DFT results

MgGeSb2O8 (C2/m) | DFT (r2SCAN) | density: 5.221 g/cm³ | mean distance to the nearest neighbour: 1.878 Å | lattice constant a: 8.578 Å | lattice constant b: 5.535 Å | lattice constant c: 6.281 Å | β of the conventional cell: 92.05 °
VAu3 (P4/mmm), on the lattice of NbAu3 | DFT (r2SCAN) | mean distance to the nearest neighbour: 2.815 Å | mean distance from the V site to its 12 nearest neighbours: 2.826 Å
TaVTi4Ga2 (I4/mmm), -1% biaxial strain in the (001) plane | v2-sregTM | density of states within about 0.2 eV of the Fermi level: 1.150 states/eV per atom | spin polarisation near the Fermi level: -10.49 % | largest spin moment on one atom: 1.255 μB
InGaP2 (R3m) | DFT (PBEsol) (remark: without LO-TO splitting) | highest zone-center phonon: 365 cm-1 [experimental value: InGaP2 (alloy, F-43m): highest zone-centre phonon = 372 cm⁻¹ (infrared transmission)]
WNb (Fd-3m) | DFT (r2SCAN) | volume: 16.7 Å³/atom
HgIn2TeSe3 (Cm) | DFT (PBEsol) | electron effective mass: 0.08 m_e
BaMgAu2In2 (P-3m1) | HSEsol | elastic constant C33: 80.51 GPa | elastic constant C44: 18.40 GPa | Poisson's ratio (Hill average): 0.356 | longitudinal speed of sound in a polycrystal: 3.118 km/s | transverse speed of sound in a polycrystal: 1.476 km/s | elastic Debye temperature: 168.5 K
IrSbTe (Pca2_1) | DFT (r2SCAN) | density: 10.94 g/cm³ | mean distance to the nearest neighbour: 2.664 Å | lattice constant a: 6.447 Å | lattice constant b: 6.456 Å | lattice constant c: 6.444 Å | mean distance from the Sb site to its 4 nearest neighbours: 2.693 Å [experimental value: IrSbTe (pyrite type, P213): density = 11.2 g/cm³ (298 K, ordered, X-ray density)]
VZn3 (Cmcm) | r²SCAN+D3(BJ)-ATM | magnetic moment: 0.28 μB/atom
Y4Sb2S3 (P-3m1) | r²SCAN+D3(BJ) | density: 4.711 g/cm³ | mean distance to the nearest neighbour: 2.810 Å | lattice constant a: 4.170 Å | lattice constant c: 16.28 Å | mean distance from the Y site to its first shell of neighbours: 2.846 Å
VRh3 (Pm-3m), -0.75% uniaxial strain along [111] | hybrid DFT (HSE06) | calculated band gap: 0.00 eV
CuAl4Si (R-3m) | SCAN (remark: doubtful: it includes the strain energy of another functional's geometry) | formation energy: -0.06 eV/atom
WPt5 (P-62m), +3% uniaxial strain along [1-100] | EAM (force field) (remark: without LO-TO splitting) | highest zone-center phonon: 148 cm-1
α′-digallium trisulfide (Cc), +1.2% biaxial strain in the (001) plane | DFT (r2SCAN) (remark: without LO-TO splitting) | highest zone-center phonon: 403 cm-1 [experimental value: unstrained Ga2S3 (Cc): highest zone-centre phonon = 411 cm⁻¹ (powder, infrared spectroscopy)]
aluminium oxide (R3m), +3% biaxial strain in the (0001) plane | hybrid DFT (HSE06) | calculated band gap: 5.47 eV [experimental value: unstrained Al2O3 (α (sapphire), R-3c): band gap = 8.8 eV]
Sr3PdAl3Ge2 (P-62m) | DFT (r2SCAN) | volume: 23.1 Å³/atom